Computed values

Measurements on FeBr2 (P-3m1) find an ordered moment of 3.9 μB (for Fe). Within PBE+D3, trigonal FeBr2 (iron bromide) (space group P-3m1) (remark: D3 may have made this false) is found to have a local spin moment on Fe of 3.46 μ_B.

ferroselite (FeSe2) was studied in HSE06+D3, where its local spin moment on Fe equals 0.00 μ_B.

In experiments on Fe4N (Pm-3m), the ordered moment is 2.98 μB (γ' antiperovskite, for Fe, corner site Fe I). Within RPBE, gamma′-Fe4N (space group Pm-3m) is found to have a local spin moment on Fe of 3.01 μ_B.

Within r2SCAN0, tetragonal Fe2Ge3 (iron germanide) (space group P-4c2) is found to have a local spin moment on Fe of 2.98 μ_B.